DFT results

formula & space group & system & theory & remark & cell volume per atom [A^3/atom] & experiment \\
\hline
Pr4NiIn & F-43m & - & PBE & - & 29.2 & - \\
α-cristobalite SiO$_{2}$ & - & +1.2% biaxial strain in the (001) plane & BKS (force field) & - & 13.5 & unstrained SiO2 (P41212): volume 14.27 Å³/atom (296 K, diffraction) \\
tetragonal MnFePd$_{6}$ & P4/mmm, no. 123 & - & MACE-MPA-0 (machine-learned potential) & - & 15.1 & - \\
tetragonal Cu$_{2}$CdTiS$_{4}$ & I-42m, no. 121 & -0.75% biaxial strain in the (110) plane & PET-MAD-S 1.6 (machine-learned potential) & - & 19.9 & - \\
cubic BaMoO$_{3}$ & - & at 15 GPa & PW91+U & - & 12.6 & - \\
trigonal TiCrS$_{2}$ & P-3m1, no. 164 & - & PBE & doubtful & 15.3 & - \\
monoclinic Ni$_{3}$Cu$_{3}$Sn$_{2}$ & Pm, no. 6 & -3% uniaxial strain along [100] & LDA & - & 12.5 & - \\
orthorhombic IrNiGeSi & Pmc2$_{1}$, no. 26 & -1% uniaxial strain along [010] & PBEsol & - & 13.7 & - \\
TaNb3CN3 & Pmm2 & +1% uniaxial strain along [001] & PBE & - & 11.1 & - \\
zinc-blende CdTe & F-43m & - & PBE & - & 36.3 & volume 34.01 Å³/atom (diffraction) \\
monoclinic Ga$_{3}$Al$_{3}$NAs$_{5}$ & Pm, no. 6 & +2.4% uniaxial strain along [001] & PBEsol & - & 20.5 & - \\
triclinic Si$_{9}$Ge$_{3}$N$_{16}$ & P1, no. 1 & -1.5% biaxial strain in the (100) plane & PBE & - & 11.0 & - \\
andalusite (Al$_{2}$SiO$_{5}$) & - & - & MACE-MPA-0 (machine-learned potential) & - & 11.1 & volume 10.69 Å³/atom (diffraction) \\
tetragonal NaMgSb & P4/nmm, no. 129 & -2.4% biaxial strain in the (001) plane & PBE & - & 26.9 & unstrained NaMgSb (P4/nmm): volume 27.57 Å³/atom (diffraction) \\
orthorhombic PtCu$_{4}$ & Immm, no. 71 & +0.8% biaxial strain in the (001) plane & EAM (force field) & doubtful: it relaxed to a cell whose proportions differ from the given one's by over 8% & 12.0 & - \\
δ-VN & - & - & PBE & - & 8.7 & volume 8.79 Å³/atom (diffraction) \\
orthorhombic W$_{2}$MoO$_{9}$ & Cmmm, no. 65 & -0.5% biaxial strain in the (001) plane & PBE & - & 15.2 & - \\
tetragonal Li$_{4}$SrSe$_{2}$I$_{2}$ & P4/mmm, no. 123 & - & PET-MAD-S 1.6 (machine-learned potential) & - & 28.3 & - \\
high-temperature Ru$_{2}$Ge$_{3}$ & - & - & PET-MAD-S 1.6 (machine-learned potential) & - & 15.3 & volume 14.76 Å³/atom (diffraction) \\
orthorhombic SnSiO$_{4}$ & Cmmm, no. 65 & +0.75% biaxial strain in the (010) plane & rigid-ion Morse (force field) & - & 10.2 & - \\
SnGe5N8 & R-3m & +2% uniaxial strain along [1-100] & PBE & - & 11.0 & - \\
rhombohedral Ag$_{3}$BO$_{3}$ & R-3c, no. 167 & +0.75% biaxial strain in the (0001) plane & PBE & - & 14.3 & unstrained Ag3BO3 (R-3c): volume 13.59 Å³/atom (diffraction) \\
CuRh2O4 & Fd-3m & - & PBEsol & - & 10.9 & CuRh2O4 (I41/amd): volume 10.76 Å³/atom (295 K, diffraction) \\
tetragonal K$_{2}$SnBr$_{6}$ & - & -1.2% biaxial strain in the (001) plane & PBE+D3 & - & 33.4 & - \\